Formula & Space group & System & Theory & Remark & Highest-frequency Γ mode without LO–TO splitting [cm⁻¹] & experiment \\
\hline
NaZn$_2$AlTe$_4$ & I-42m & - & HSE & without LO-TO splitting & 316 & - \\
CuSnBi & F-43m & under an applied pressure of 3 GPa & r²SCAN & without LO-TO splitting & 118 & - \\
Sc3Zn2Ga & P-3m1 & +1.6% biaxial strain in the (0001) plane & GGA-PBEsol & without LO-TO splitting & 239 & - \\
SrCaI$_4$ & P2/m & +1% equibiaxial strain in (100) & HSE06+D3 & without LO-TO splitting & 185 & - \\
PdTeO$_3$ & P2$_1$/m & +0.5% equibiaxial strain in (001) & r2SCAN+rVV10 & without LO-TO splitting & 703 & - \\
GaBiSe & P2$_1$/m & cell parameters taken from AlBiSe & rVV10 & without LO-TO splitting & 235 & - \\
Ga$_4$NP$_2$As & Cm & +2.4% (001) biaxial strain, out-of-plane dimension fixed & r²SCAN & without LO-TO splitting & 537 & - \\
VMoSi$_4$C$_6$ & P3m1 & - & PET-OMat-S (machine-learned potential) & without LO-TO splitting & 799 & - \\
Pd$_2$AuSn & Fm-3m & - & GGA-PBEsol & without LO-TO splitting & 162 & - \\
CsAg2RhF6 & R-3 & -0.8% uniaxial strain along [11-20] & r²SCAN & without LO-TO splitting & 516 & - \\
CoSn$_2$ & I4/mcm & uniaxial [100] strain of -1.2% & r²SCAN & without LO-TO splitting & 228 & - \\
InVO$_4$-III & - & +0.75% shear, axes [010] and [001] & HSE & without LO-TO splitting & 978 & unstrained InVO4 (Cmcm): highest zone-centre phonon = 918 cm⁻¹ (Raman) \\
W$_3$Mo$_5$ & P4mm & - & EAM (force field) & without LO-TO splitting & 240 & - \\
SrGdZn$_2$Ga$_2$ & P-3m1 & - & GGA-PBEsol & without LO-TO splitting & 205 & - \\
CClN & Pmmn & - & rVV10 & without LO-TO splitting & 2215 & highest zone-centre phonon = 2210 cm⁻¹ (polycrystal, 78 K, Raman) \\
CdSiBi2 & I-42d & +2% uniaxial strain along [100] & PET-OMat-S (machine-learned potential) & without LO-TO splitting & 279 & - \\